ReAl6 (space group Cmcm)
functional: LDA
density of electronic states g(E) within roughly 0.4 eV on either side of the Fermi level: 0.242 states/eV per atom

In2B2N3As (space group Cm), at 10 GPa
functional: PBE
average volume per atom: 12.1 Å³ per atom

TiTaO4 (space group Cmc21)
functional: PBEsol
remark: doubtful: it includes the strain energy of another functional's geometry
formation energy from the elements: -2.73 eV per atom

AuGaO2 (space group P4/mmm)
functional: vdW-DF2
theoretical band-gap energy: 0.00 eV

LaAl2BO6 (space group R32)
functional: PBE
crystallographic density D_x: 4.820 g/cm³
avg. NN distance r_NN: 1.715 Å
unit cell dimension a: 5.034 Å
c: 14.12 Å
mean bond length between the Al site and its 3 nearest neighbours: 1.814 Å

Ge3C (space group P3m1), -1.6% biaxial strain in the (0001) plane
functional: PBE
unit cell dimension a: 3.582 Å
c: 6.213 Å
crystallographic density D_x: 5.531 g/cm³
avg. NN distance r_NN: 2.134 Å
distance from germanium to the closest atom in its first coordination shell: 2.017 Å
distance from Ge to its farthest first-shell neighbor: 2.484 Å

ordered Mg0.5Zn0.5O (space group P-4m2), under biaxial strain of +2% in the (001) plane
functional: LDA
E(ε) − E(0): 2.575 meV atom⁻¹
average of the two in-plane principal stresses (tension taken as positive): 1.785 GPa

GaN, under biaxial strain of -0.75% in the (0001) plane
functional: PET-OMat-S (machine-learned potential)
E(ε) − E(0): 1.694 meV atom⁻¹
average of the two in-plane principal stresses (tension taken as positive): -3.131 GPa

ordered Zr0.5Ti0.5WSi2 (space group Pm), +1.5% biaxial strain parallel to (001), zero out-of-plane strain
functional: WC
theoretical band-gap energy: 0.00 eV

SnC (space group P63/mmc)
functional: r²SCAN+D3(BJ)
theoretical direct band gap: 1.304 eV

ZnScAlO4 (space group Imma)
functional: PBEsol
remark: without LO-TO splitting
top zone-centre optical mode: 677 cm^-1

ordered InAl0.5Ga0.5O3 (space group Cm), under biaxial strain of -1.5% in the (100) plane
functional: PBEsol
average volume per atom: 11.9 Å³ per atom

Al2NP (space group P3m1), -4.5% biaxial strain in the (0001) plane
functional: PBE
average volume per atom: 14.2 Å³ per atom

Fe4Ni (space group C2/m), under biaxial strain of +3% in the (100) plane
functional: PBE
magnetization M: 2.21 μB per atom
measured: unstrained Fe0.8Ni0.2 (alloy): saturation moment per atom = 2.22 μB

Ga2BP3 (space group Imm2), +3% biaxial strain in the (001) plane, other dimensions held
functional: RPBE
CBM effective mass: 0.34 m₀

Cs4TiSnI12 (space group R-3m)
functional: MACE-MPA-0 (machine-learned potential)
remark: without LO-TO splitting
top zone-centre optical mode: 178 cm^-1

ordered PbHf0.5Ti0.5O3 (space group R3m)
functional: LDA
CBM effective mass: 1.19 m₀

LiBiPCl (space group Pmn21)
functional: PBEsol
average volume per atom: 22.9 Å³ per atom

Na2SeO4 (space group Fddd), [001] axis strained uniaxially by +0.8%
functional: PET-OMat-S (machine-learned potential)
average volume per atom: 14.7 Å³ per atom
measured: unstrained Na2SeO4 (Fddd): volume = 13.94 Å³/atom (diffraction)

ordered Hf0.5Ti0.5N (space group P4/mmm), under biaxial strain of -1% in the (001) plane
functional: LAK
density of electronic states g(E) within roughly 0.2 eV on either side of the Fermi level: 0.412 states/eV per atom
mean carrier speed at the Fermi energy: 7.266 10⁵ m/s
E(ε) − E(0): 4.369 meV atom⁻¹
average of the two in-plane principal stresses (tension taken as positive): -6.819 GPa

NiAlCo (space group P3m1)
functional: SevenNet-0 (machine-learned potential)
elastic modulus C44: 75.90 GPa
highest phonon frequency at q = 0 for the cell used in the calculation: 389.9 cm^-1
Voigt-Reuss-Hill Poisson ratio ν_VRH: 0.340
isotropic aggregate V_P: 5.926 km s⁻¹
transverse elastic wave velocity in the polycrystal: 2.915 km s⁻¹
Debye temperature derived from elastic moduli: 428.3 K

orthorhombic GeS (space group Pnma)
functional: PET-MAD-S 1.6 (machine-learned potential)
remark: doubtful: it includes the strain energy of another functional's geometry
energy relative to the rock-salt phase: -92.79 meV atom⁻¹

T′-La2CuO4
functional: PBE
remark: doubtful
density of electronic states g(E) within roughly 0.2 eV on either side of the Fermi level: 0.118 states/eV per atom

polar orthorhombic HfO2 (space group Pca21)
functional: LDA
total energy relative to the CaF₂-type structure: -39.12 meV atom⁻¹

HgMg2SeTe2 (space group I-4m2)
functional: PBEsol+D3(BJ)
CBM effective mass: 0.10 m₀

WAsBr, ultrathin sheet, +2% equibiaxial in-plane strain
functional: PET-OMAD-S (machine-learned potential)
remark: without LO-TO splitting
top zone-centre optical mode: 249 cm^-1

cinnabar-type HgTe
functional: PBE+D3(BJ)
remark: doubtful
CBM effective mass: 0.29 m₀
measured: HgTe (zincblende): electron mass = 0.03 m_e (density-of-states)

EuCu2Zn3 (space group Pnma)
functional: PBE+U
average volume per atom: 18.2 Å³ per atom

ScBN2 (space group Pmm2)
functional: rev-vdW-DF2
theoretical direct band gap: 0.752 eV

ordered In0.5Ga0.5N (space group P3m1)
functional: GFN1-xTB (tight binding)
lowest zone-center optical phonon frequency (negative if imaginary): 78.81 cm^-1

MoVN2 (space group Pmm2)
functional: PET-OMat-S (machine-learned potential)
bulk modulus K: 356 GPa

PtHg2 (space group P4/mmm), [110] axis strained uniaxially by -3%
functional: vdW-DF2
average volume per atom: 25.3 Å³ per atom
measured: unstrained PtHg2 (P4/mmm): volume = 21.33 Å³/atom (diffraction)